optB86b-vdW run on triiodoborane in P63/m, hexagonal, external pressure of 2 GPa finished: theoretical minimum vertical band gap = 2.504 eV
HSE06 hybrid DFT run on W4SeTe7 in P3m1, trigonal finished: theoretical minimum vertical band gap = 0.892 eV
evGW0@r2SCAN run on Mg2Ti2Ir2InAl in P-4m2, +1% biaxial strain in the (001) plane, other dimensions held finished: theoretical minimum vertical band gap = 1.351 eV, median ħω of optical transitions = 2.950 eV
TPSSh run on gallia in Pnma, orthorhombic finished: theoretical minimum vertical band gap = 2.770 eV [expt.: Ga2O3 (β, C2/m): smallest direct gap 4.9 eV (ARPES)]
HSEsol run on zinc-blende mercury(II) sulfide finished: theoretical minimum vertical band gap = 0.288 eV [expt.: HgS (F-43m): optical gap 0.54 eV (film, absorption edge from transmission and reflection)]
rVV10 run on CO2-III in Cmce, at 2 GPa finished: theoretical minimum vertical band gap = 7.059 eV
DFT (PBEsol) run on GaAl5P4As2 in Cm, -1% biaxial strain in the (001) plane finished: theoretical minimum vertical band gap = 1.495 eV
HSE06 hybrid DFT run on InGaAs2 (indium gallium arsenide) in P3m1, trigonal finished: theoretical minimum vertical band gap = 0.411 eV [expt.: Ga0.5In0.5As (alloy, F-43m): band gap 0.81 eV]
DSH run on Mg2PbZnTe4 (magnesium lead zinc telluride) in Cm, monoclinic, lattice parameters set to Mg2CdZnTe4 values finished: theoretical minimum vertical band gap = 1.958 eV
HSEsol run on Ga2Sc4N3P3 in P3m1, trigonal finished: theoretical minimum vertical band gap = 0.930 eV, direction-averaged hole mass m_h (harmonic mean) = 0.349 m_e
HSE06 hybrid DFT run on Tl2ZnF4 in I4/mmm, -2% biaxial strain in the (001) plane finished: theoretical minimum vertical band gap = 4.789 eV, median ħω of optical transitions = 8.728 eV, strain energy = 3.765 meV per atom, average in-plane stress (σ_xx + σ_yy)/2 (tensile > 0) = -1.591 GPa
GW (G₀W₀@PBE) run on cubic perovskite rubidium calcium hydride, under biaxial strain of +2.4% in the (001) plane, other dimensions fixed finished: theoretical minimum vertical band gap = 5.865 eV
DFT-LDA run on C14H18Ag2Cl4N2 in C2/m, monoclinic, biaxial ε_∥ = +3%, (001) plane finished: theoretical minimum vertical band gap = 0.933 eV
r2SCAN+D3(BJ) run on XeC2O4F2 in C2/m, monoclinic, external pressure of 3 GPa finished: theoretical minimum vertical band gap = 3.866 eV
DFT (PBEsol) run on CsLiHgTe2 (cesium lithium mercury telluride) in I-4m2, tetragonal finished: theoretical minimum vertical band gap = 0.777 eV
HSEsol run on NaLaTi2O6 in P4/mmm, +1.6% uniaxial strain along [110], other dimensions held finished: theoretical minimum vertical band gap = 3.548 eV